DFT results

| Compound | Space group | Case | Functional | Remark | Formation energy [eV per atom] | measured |
|---|---|---|---|---|---|---|
| β-HGaO2 | - | - | DFT (PBE) | - | -1.53 | HGaO2 (Pnma): formation enthalpy -705.1 kJ/mol (powder, from solubility measurements and heat-capacity entropy) |
| PbGeTi2O6 | I4mm | - | DFT (LDA) | doubtful: it relaxed to a cell whose proportions differ from the given one's by over 8% | -2.56 | - |
| AgInCl4 | C2/m, monoclinic | free-standing 2D crystal, 1L | PET-OMat-S+D3(BJ) (machine-learned potential) | - | -1.07 | - |
| Al4AsP3 | P-43m, cubic | - | PBEsol+D3(BJ) | - | -0.47 | - |
| Li3InCo2O6 | C2/m, monoclinic | - | revPBE | - | -1.42 | - |
| PtNiAl2 | Pmn21 | - | SevenNet-0 (machine-learned potential) | - | -0.82 | - |
| NaCuCl2 | P3m1, trigonal | - | DFT (PBE) | - | -1.06 | - |
| Sn3SiO8 | C2/m, monoclinic | - | DFT (PBEsol) | - | -1.93 | - |
| Sc2AlN3 | P-3m1, trigonal | - | PW91 | doubtful: it includes the strain energy of another functional's geometry | -1.70 | - |
| PtAu | R-3m, rhombohedral | - | SevenNet-0 (machine-learned potential) | - | 0.05 | - |
| Hf2TiC3 | P2/m, monoclinic | - | r²SCAN+rVV10 | doubtful: it includes the strain energy of another functional's geometry | -1.09 | - |
| InGa4AlN6 | P3, trigonal | - | DFT (PBEsol) | - | -0.66 | - |